DFT results

According to DFT (PBE), rhombohedral Li6TeO6 (R-3) (biaxially strained by +3.6% in the (0001) plane) has an electron effective mass m* of 0.71 m_0.

According to r2SCAN+rVV10, hexagonal Mg2Ti3O8 (P63mc) has an electron effective mass m* of 2.25 m_0.

According to DFT (PBE), orthorhombic Ba2TiSnO6 (Pmm2) (uniaxially strained by +1.6% along [001], zero transverse strain) has an electron effective mass m* of 0.37 m_0.

At the DFT (PBE) level, rhombohedral Ga2LuAlO6 (R3) shows an electron effective mass m* of 0.30 m_0.

At the PBE+D3(BJ) level, In3GaSe3S (P3m1) shows an electron effective mass m* of 0.09 m_0.

According to DFT (PBEsol), rhombohedral Cs4TiGeCl12 (R-3m) (remark: doubtful) has an electron effective mass m* of 2.42 m_0.

According to r2SCAN+rVV10, Sb3AsSe3 (R3m) (-2.4% uniaxial strain along [1-100]) (remark: doubtful) has an electron effective mass m* of 1.76 m_0.

According to DFT-LDA, tetragonal ordered Cd0.2Mg0.8O (I-4m2) has an electron effective mass m* of 0.33 m_0.

According to rev-vdW-DF2, monoclinic W2Mo2S3Te5 (Pm) (biaxially strained by -1.2% in the (001) plane) (remark: doubtful: the gap is so narrow that the bands may be inverted) has an electron effective mass m* of 0.58 m_0.

According to GLLB-SC, monoclinic ordered Ge0.25Si0.75O2 (P2/m) (biaxially strained by -1% in the (001) plane) has an electron effective mass m* of 0.52 m_0.

At the WC level, Sr3HfSnO7 (I4mm) shows an electron effective mass m* of 0.44 m_0.

According to r2SCAN meta-GGA, beta-tridymite SiO2 (P63/mmc) (biaxially strained by +0.8% in the (10-10) plane) has an electron effective mass m* of 0.60 m_0. Experiment gives SiO2 (amorphous) an electron mass of 0.5 m_e (film, tunnelling effective mass, thermally grown thin oxide, Fowler-Nordheim tunnelling).

At the DFT (PBEsol) level, orthorhombic Mg2ZnHgSTe3 (Pmm2) (biaxially strained by -1% in the (001) plane) shows an electron effective mass m* of 0.11 m_0.

According to revPBE+D3(BJ), Rb5NaSe3 (P-62m) has an electron effective mass m* of 0.29 m_0.

According to optB88-vdW, orthorhombic AsTaF8 (Cmmm) (external pressure of 1.5 GPa) (remark: doubtful: the result may have an error that comes from the set-up or the analysis) has an electron effective mass m* of 1.68 m_0.

At the DFT-LDA level, Li2TiGeO5 (P4/nmm) (at 10 GPa) shows an electron effective mass m* of 4.06 m_0.

According to DFT (PBEsol), tetragonal BaSrZr2O6 (P4/mmm) (+1.6% strain applied along the [100] axis) (remark: doubtful: the result may have an error that comes from the set-up or the analysis) has an electron effective mass m* of 0.49 m_0.

At the r2SCAN+rVV10 level, trigonal MgZn7S6Se2 (P3m1) (biaxially strained by +3% in the (0001) plane) shows an electron effective mass m* of 0.18 m_0.

At the SCAN level, chalcopyrite MgSiP2 (I-42d) (+1.6% uniaxial strain along [001], other dimensions held) shows an electron effective mass m* of 0.35 m_0.

At the PBE+D3(BJ) level, CuAu-ordered In0.5Ga0.5P shows an electron effective mass m* of 0.08 m_0. Measurements on In0.5Ga0.5P (alloy, F-43m) find an electron mass of 0.092 m_e (film, optically detected cyclotron resonance).

According to mBJ, tetragonal Y2ScAlN4 (I4/mmm) (remark: doubtful) has an electron effective mass m* of 0.41 m_0.

At the DFT (PBE) level, cubic PbAsO3 (Fm-3m) shows an electron effective mass m* of 0.23 m_0.

According to DFT (PBE), trigonal CsTlTiF6 (P3m1) (-1% strain applied along the [11-20] axis) (remark: doubtful) has an electron effective mass m* of 7.29 m_0.

According to r2SCAN meta-GGA, Pb2ZrTiO6 (Amm2) (remark: doubtful) has an electron effective mass m* of 1.09 m_0.